Computed values

MgScIrNi (space group F-43m) (cell parameters taken from MgScIrRh) was studied in revTPSS, where its net magnetization equals 0.00 μ_B/atom.

Within HSE06, YAlO₃ (space group R-3c) (under biaxial strain of +1.2% in the (0001) plane) is found to have a cell volume per atom of 10.2 Å³/atom. Experiment gives unstrained YAlO3 (P63/mmc) a volume of 12.34 Å³/atom (diffraction).

Within r²SCAN, ZnSbP (space group I2₁2₁2₁) (cell parameters taken from ZnAsP) is found to have a mean distance to the closest neighbouring atom of 2.406 Å and a ⟨d_NN⟩ (Sb site, 4-fold coordination) of 2.562 Å.

Within r²SCAN, MgZn2Se3 (space group I-4m2) is found to have a lattice thermal conductivity (κ_xx + κ_yy + κ_zz)/3 at 300 K of 12.75 W/(m K), a κ_ph(300 K) perpendicular to the c axis of 14.29 W/(m K) and a directionally averaged lattice thermal conductivity at 300 K without isotope scattering of 13.42 W/(m K). In the lab, MgZn2Se3 (alloy, P63mc) shows a thermal conductivity of 2.287 W/(m K) (295 K, photopyroelectric calorimetry).

Li₄ZnN₂ (space group R-3m) was studied in DD-r2SCANH, where its computed band gap equals 2.69 eV.

ZrAuAl (space group F-43m) was studied in PBEsol0, where its lowest q = 0 optical phonon frequency ν_opt (minus sign if imaginary) equals 203.1 cm^-1.

FeIr7 (space group Fm-3m) was studied in MS0 (remark: not the ground state), where its net magnetization equals 0.50 μ_B/atom.

HgPb₃STe₃ (space group R3m) was studied in PET-OMAD-S+D3(BJ) (machine-learned potential) (remark: without LO-TO splitting), where its highest phonon wavenumber at q = 0 (without LO–TO splitting) equals 189 cm^-1.

Within TASK, RuIr2Ag (space group P3m1) is found to have a D(E) averaged from about 0.2 eV below to about 0.2 eV above E_F of 1.091 states/eV per atom and a Fermi velocity averaged over the Fermi surface of 3.657 10⁵ m/s.

BaLuCu2Ge2 (space group P-3m1) was studied in LDA, where its heat of formation equals -0.57 eV/atom.

HgCdC₄N₄S₄ (space group I-4) (-3% [100] uniaxial strain) was studied in LDA, where its energy difference ΔE with respect to the unstrained lattice equals 1.246 meV atom⁻¹ and its uniaxial stress (tension positive) equals -0.730 GPa.

Within PBEsol, PtS (space group P42/mmc) is found to have a computed band gap of 0.52 eV. Measurements on it find a band gap of 0.64 eV (tetragonal, B17, polycrystal, thermal gap, p-type).

Within LDA, YLaSi2 (space group Amm2) is found to have a heat of formation of -0.80 eV/atom.

LaAuNiZn (space group R3m) was studied in TM, where its heat of formation equals -0.40 eV/atom.

ScB₄N₅ (space group I-4m2) (cell parameters taken from AlB₄N₅) was studied in r²SCAN, where its mean distance to the closest neighbouring atom equals 1.600 Å and its ⟨d_NN⟩ (Sc site, 4-fold coordination) equals 1.952 Å.

Within r2SCAN+D3(BJ), InGeS₃ (space group C2/m) is found to have a computed band gap of 0.96 eV.